DFT results

PBE+U gives rhombohedral NbMn$_6$O$_{12}$ (R$\bar{3}$) a net magnetic moment of 1.21 μB per atom. PBE predicts that NiAs-type PtSb (under biaxial strain of -1% in the (0001) plane) has a computed band gap of 0.00 eV. In the lab, unstrained PtSb (B8_1, P63/mmc) shows a band gap of 0 eV (a metal, no gap). PBEsol gives PdPt3Ge2Si2 (Pm) a density of states within about 0.2 eV of the Fermi level of 0.255 states/eV per atom. PBEsol gives rhombohedral LuTeF (R$\bar{3}$m) a lowest optical phonon at the zone centre (negative if imaginary) of 26.25 cm⁻¹. PBEsol predicts that cubic Pt$_3$Al$_7$ (Im$\bar{3}$m) (remark: doubtful) has a density of states within about 0.4 eV of the Fermi level of 0.253 states/eV per atom. PET-OMAD-S (machine-learned potential) predicts that orthorhombic TiTaNbRu$_3$ (Pmm2) (under biaxial strain of -2.25% in the (001) plane) has an energy relative to the unstrained cell of 8.712 meV/atom and a mean in-plane stress, positive in tension of -4.919 GPa. GW (G0W0@LDA) predicts that wurtzite BN (under biaxial strain of -2% in the (11$\bar{2}$0) plane) has a computed band gap of 6.99 eV. Experiment gives unstrained BN (phase not stated) a band gap of 6.4 eV (300 K, indirect). PET-MAD-S 1.6 (machine-learned potential) gives Ga2Al2SiO8 (C2/m) a volume of 9.9 Å³ per atom. PBE gives L12 ScPt$_3$ (Pm$\bar{3}$m) a volume of 16.0 Å³ per atom. When it is measured, the volume is 15.45 Å³/atom (diffraction). LDA predicts that tetragonal RbCuAlN$_2$ (P$\bar{4}$m2) has a volume of 16.1 Å³ per atom. PET-OMAD-S (machine-learned potential) predicts that cubic Al$_3$Fe (Pm$\bar{3}$m) has a volume of 13.3 Å³ per atom. PBE predicts that Mg2ZnO3 (C2/m) (-1% biaxial strain in the (010) plane) has a volume of 9.6 Å³ per atom.